First-principles data

Compound; Space group; Case; Functional; Remark; Result; measured
Bi1 Si1 Te3; -; lead dopant on a bismuth site in a sheet, site fraction 1/6; rMS-RPBEl; doubtful; "net spin moment of the cell 0.500 μB; largest spin moment on one atom 0.042 μB"; -
Hg2 Mg1 S1 Se5 Zn3; Cm; -; LDA; doubtful: it includes the strain energy of another functional's geometry; energy of mixing from Hg2Zn4SSe5 and Hg2Mg4SSe5 in the Cm structure 1.966 meV/atom; -
RhSn2; I4/mcm; As substituting for Sn, 25% As; r2SCAN; -; "lattice constant a 6.300 Å; lattice constant c 5.728 Å; mean distance from the doped site to its 15 nearest neighbours 3.190 Å; change in volume per atom -3.850 %"; -
B2 Cr1 Mo2 Ni1; Pnc2; -; HSE06; doubtful: it includes the strain energy of another functional's geometry; energy of mixing from CrMoB and NiMoB in the P4/nbm structure 27.67 meV/atom; -
O7 Sr2 Ta2; C2/m; (110) slab, thickness t = 16.7 Å; vdW-DF3-opt1; doubtful: it includes the strain energy of another functional's geometry; surface energy 0.73 J/m2; -
Ge4 Ni1 Pt1 Zr2; Pm; neutral platinum-on-nickel antisite, supercell of 32 atoms; PBEsol; -; "mean outward shift of the defect site's first shell of neighbours 0.101 Å; largest shift of a host atom 0.134 Å"; -
InHS; P-1; neutral Li interstitial, 24-atom cell, from the pure elements; MACE-MPA-0 (machine-learned potential); doubtful: it includes the strain energy of another functional's geometry; formation energy -1.30 eV; -
ordered Sn2SbTe2.5Se1.5; P1; -; SevenNet-0 (machine-learned potential); doubtful: it relaxed to a cell whose proportions differ from the given one's by over 8%; bulk modulus 17 GPa; -
Ti8CuNi2Pt; I4/mmm; -; AM05; -; formation energy -0.36 eV/atom; -
SrRh2B2; Fddd; (010) surface, 4.7 Å film; PBEsol+DMFT; -; "largest lasting moment of a d shell in the paramagnet 0.038 μB; largest instantaneous moment of a d shell 1.193 μB; mass enhancement of the quasiparticles 1.039"; -
Al2 Au1 Sc3; P4/mmm; (110) slab, thickness t = 7.2 Å; PBEsol; -; work function 3.99 eV; -
Al1 Co3 Hf3 In2 Ir3; Imm2; -; PBEsol; -; net magnetic moment 0.25 μB/atom; -
B1 Y1; Cmcm; (100) slab, thickness t = 8.8 Å; LDA; -; density of states within about 0.2 eV of the Fermi level 0.694 states/eV per atom; -
Hf1 Si1; Fm-3m; -; MS2; -; density of states within about 0.4 eV of the Fermi level 0.275 states/eV per atom; -
Fe8 Ru1 Si15; I4mm; -; r2SCAN; -; "lattice constant a 7.560 Å; lattice constant c 10.37 Å"; -
Cu2 S4 Sn1 Zn1; I-4; manganese dopant on a zinc site, site fraction 1/4; PBEsol; -; substitution energy 0.64 eV; -
RhPt4Pd7; P-3m1; Au substituting for Pt (site 2 of 2), 8.33% Au; r2SCAN; -; density of states within about 0.4 eV of the Fermi level 1.593 states/eV per atom; -
W2Rh3Co3; P-6m2; neutral H interstitial, 24-atom cell; r2SCAN; -; "density of states within about 0.4 eV of the Fermi level 0.564 states/eV per atom; spin polarisation near the Fermi level -0.92 %; net spin moment of the cell 10 μB; largest spin moment on one atom 1.351 μB"; -
Ni1 Si1 Zr1; P4/nmm; (001) slab, thickness t = 12.7 Å; r2SCAN+rVV10; -; density of states within about 0.2 eV of the Fermi level 0.517 states/eV per atom; -
Hf1 Rh1 Si1; Pnma; (100) slab, thickness t = 12.9 Å; r2SCAN; -; "mean distance to the nearest neighbour 2.493 Å; distance between the film's outermost nuclei 12.21 Å; shortest distance between two atoms 2.348 Å"; -
zircon-type HfSiO4; -; indium dopant on a silicon site, site fraction 1/8; HSE06; -; "calculated widest gap near the Fermi level 6.462 eV; calculated gap between filled and empty levels 0.000 eV"; undoped HfSiO4 (amorphous): band gap 6.0 eV
Ni6 Sb1 Te2; I4mm; (100) slab, thickness t = 3.8 Å; PET-OMat-S (machine-learned potential); -; surface energy 1.02 J/m2; -
Ir5In3; Cmmm; Zn substituting for In (next to 2 In and 10 Ir), 16.7% Zn; r2SCAN+rVV10; -; density of states within about 0.4 eV of the Fermi level 0.870 states/eV per atom; -
As1 Cu1 Mg1; P3m1; (11-20) slab, thickness t = 6.2 Å; HSE12s; -; ionization energy 5.15 eV; -
Cl3 Rb1 Sn1; Amm2; (010) slab, thickness t = 11.4 Å; HISS; doubtful: it includes the strain energy of another functional's geometry; surface energy -0.05 J/m2; -
Ba1 P2 Rh2; I4/mmm; -; PBEsol; -; density of states within about 0.4 eV of the Fermi level 0.627 states/eV per atom; -
Y6FeTe2; P-62m; Se substituting for Te, 1 in 6; r2SCAN; -; "lattice constant a 8.296 Å; lattice constant c 4.071 Å; mean distance from the doped site to its 9 nearest neighbours 3.202 Å; change in volume per atom -1.362 %"; -
CsRbHgF6; P3m1; neutral F vacancy (3-fold site), 27-atom cell; r2SCAN; doubtful: the cells may differ in a second way, such as a distortion that only some of them made, so their differences needn't come from the stated change; density of states within about 0.4 eV of the Fermi level 0.540 states/eV per atom; -
ZnSe; P42/mnm; (100) surface, 10.3 Å film; HSEsol; -; electron affinity 3.62 eV; ZnSe (cubic, F-43m): electron affinity 4.09 eV
ScCu2Si; Cmcm; (001) surface, 12.6 Å film; WC; -; work function 3.70 eV; -
Co3GaAl2; P4/mmm; (110) surface, 4.0 Å film; PBEsol; doubtful; net magnetic moment 0.32 μB/atom; -
Bi1 O4 Ta1; P-1; gallium dopant on a tantalum site (site 1 of 2), site fraction 1/4; r2SCAN; -; "calculated widest gap near the Fermi level 2.369 eV; calculated gap between filled and empty levels 0.695 eV"; undoped Bi1 O4 Ta1 (P-1): band gap 2.77 eV (powder, UV-visible diffuse reflectance)